compound, space group, system, theory, remark, result, experimental value
Al3Ta3N8, Pm, +1.5% biaxial strain in the (001) plane, r2SCAN, -, m_h* (harmonic average over directions) 1.366 mₑ, -
rhombohedral Ni-Au-Sn compound Ni₃Au₃Sn₂, R3̄m, -, PBEsol, -, enthalpy of formation -0.07 eV/atom, -
tetragonal LiAgClBr, P4/mmm, "+2.4% biaxial strain in the (100) plane, other dimensions held", PBE+D3, -, calculated direct band gap 3.110 eV, -
cubic BaSnO3, Pm-3m, -, GW (G0W0@LDA), -, calculated bandgap 2.25 eV, "band gap 2.99 eV (cubic perovskite, single crystal, 300 K, optical absorption)"
orthorhombic Na₂FeO₃ (sodium iron oxide), Cmc2₁, -, PBE0, "doubtful: the step to a band edge, which was taken from another method's bands, may not hold here", calculated direct band gap 2.991 eV, -
cubic Ta₃Fe₂IrC (tantalum iron iridium carbide), Fd3̄m, -, PBE, -, mean atomic volume 13.5 Å³/atom, -
KNaGa2O4, P1, -, PBEsol, -, energy per atom referenced to the C2/m atomic arrangement 1.128 meV/atom, -
tetragonal Mg₂SnSiAs₄, I4̄, "-3% biaxial strain in the (110) plane, other dimensions held", PBEsol, -, strain energy per atom 19.75 meV/atom; avg. in-plane stress (+ = tension) -4.257 GPa, -
hexagonal Ba₃WV₂O₉ (barium tungsten vanadium oxide), P6₃/mmc, -, r2SCAN, -, largest on-site spin moment 1.710 μB, -
tetragonal BiScO₃ (bismuth scandate), P4mm, at 2 GPa, r2SCAN+rVV10, -, mean atomic volume 13.9 Å³/atom, BiScO3 (C2) at ambient pressure: volume 13.73 Å³/atom (diffraction)
tetragonal bismuth oxyiodide, -, +0.8% biaxial strain in the (001) plane, r2SCAN+D3(BJ), -, calculated bandgap 1.84 eV, unstrained BiOI (P4/nmm): band gap 1.77 eV
orthorhombic GaSc₃N₄ (gallium scandium nitride), Pmm2, -, PBEsol, -, calculated direct band gap 1.258 eV, -